Computed values

PBE gives KAg3Se2 (space group C2/m) a volume per atom of 24.9 Å3/atom. Measurements on it find a volume of 23.98 Å³/atom (diffraction).
r2SCAN gives EuB2O3F2 (space group P21) a ρ_calc of 5.43 g/cm^3, an E_hull (compound itself excluded from the hull) of 30 meV/atom and a cohesion energy of 6.24 eV atom⁻¹.
r2SCAN predicts that LaThI6 (space group I4/m) has an ε∞ (r2SCAN) of 8.23.
r2SCAN gives SrB4O7 (space group C2) a magnetic moment per atom of 0.00 μB per atom.
r²SCAN+rVV10 gives Cr3Se3Br2Cl (space group P31m) a ρ_calc of 4.79 g/cm^3, an E_hull (compound itself excluded from the hull) of -6 meV/atom and a cohesion energy of 3.65 eV atom⁻¹.
r2SCAN predicts that Co3Ni (space group P63/mmc) has a volume per atom of 10.6 Å3/atom.
r²SCAN+rVV10 predicts that Ag2GeTe3 (space group Cc) has a magnetic moment per atom of 0.00 μB per atom.
r2SCAN predicts that CoVO3 (space group Pnma) has a ρ_calc of 5.15 g/cm^3, an E_hull (compound itself excluded from the hull) of 8 meV/atom and a cohesion energy of 5.64 eV atom⁻¹.
r2SCAN predicts that ThScPt2In (space group P42/mnm) (nonmagnetic calculation) has a ρ_calc of 11.98 g/cm^3, a cohesion energy of 5.89 eV atom⁻¹ and a total DOS at the Fermi energy of 0.628 per eV per atom.
PBE gives Rb2SiAs2 (space group Ibam) a volume per atom of 33.5 Å3/atom.
r²SCAN+U+rVV10 gives FePdOCl3 (space group Pmn21) a maximum atomic magnetic moment μ_max of 3.88 μB, a magnetisation μ0M of 0.00 T and an energy gain of the FM state over the most stable alternative spin configuration of -116 meV per magnetic atom.
r2SCAN gives Lu2CdTiO6 (space group Pm) a ρ_calc of 7.62 g/cm^3, an E_hull (compound itself excluded from the hull) of 51 meV/atom and a cohesion energy of 6.27 eV atom⁻¹.
G0W0 from r²SCAN gives Lu2InN3 (space group P-3m1) a theoretical smallest vertical QP gap minus fundamental QP gap (G₀W₀ without e–h interaction) of 0.90 eV.
r2SCAN predicts that BiPt3Se5 (space group R3) has a magnetic moment per atom of 0.00 μB per atom.
r2SCAN predicts that Rb2PtH2 (space group I4/mmm) has a magnetic moment per atom of 0.00 μB per atom.
PBE gives BC2N (space group Amm2) an E_form of -0.39 eV atom⁻¹.
HSE06 with spin-orbit coupling predicts that Zn3As2 (space group Aea2) has a difference between the direct and fundamental band gaps (HSE06+SOC) of 0.00 eV and a SOC-induced band gap narrowing (HSE06) of 0.09 eV.
r2SCAN predicts that ZrPtGa (space group Pnma) has an E_form of -1.04 eV atom⁻¹.
r2SCAN gives Zr3As2 (space group Pnma) a volume per atom of 20.2 Å3/atom.
PBE gives EuNi2As2 (space group I4/mmm) a ρ_calc of 8.13 g/cm^3, an E_hull (compound itself excluded from the hull) of 10 meV/atom, a cohesion energy of 4.22 eV atom⁻¹ and a total DOS at the Fermi energy of 0.68 per eV per atom.
r2SCAN predicts that HfCoNi2Be2 (space group Cmmm) has a ρ_calc of 9.30 g/cm^3, an E_hull (compound itself excluded from the hull) of 54 meV/atom, a cohesion energy of 5.06 eV atom⁻¹ and a total DOS at the Fermi energy of 0.37 per eV per atom.
r2SCAN predicts that LuMg3 (space group P-4m2) has a volume per atom of 24.4 Å3/atom.
r²SCAN+U predicts that CsFeF4 (space group P4/mmm) has a ρ_calc of 4.33 g/cm^3 and an E_hull (compound itself excluded from the hull) of -22 meV/atom.
r²SCAN+U predicts that Na2VF4 (space group Pbam) has a ρ_calc of 3.33 g/cm^3 and an E_hull (compound itself excluded from the hull) of -2 meV/atom.